First-principles data

Hf2ZrN2 (space group #12) was studied in vdW-DF2, where its density of states within about 0.4 eV of the Fermi level equals 0.404 states/eV per atom. Within LDA, SnSiGe2 (space group #6) is found to have a density of states within about 0.4 eV of the Fermi level of 0.076 states/eV per atom. Co4GaAl3 (space group #47) was studied in r2SCAN, where its density of states within about 0.4 eV of the Fermi level equals 0.494 states/eV per atom. Within r2SCAN, Fe3Ge (space group Pm-3m) is found to have a density of states within about 0.4 eV of the Fermi level of 0.461 states/eV per atom, a spin polarisation near the Fermi level of -2.96 % and a largest spin moment on one atom of 2.728 μB. Experimentally, Fe3Ge (Pm-3m) has an ordered moment of 2.2 μB (for Fe, magnetization and Mossbauer spectroscopy).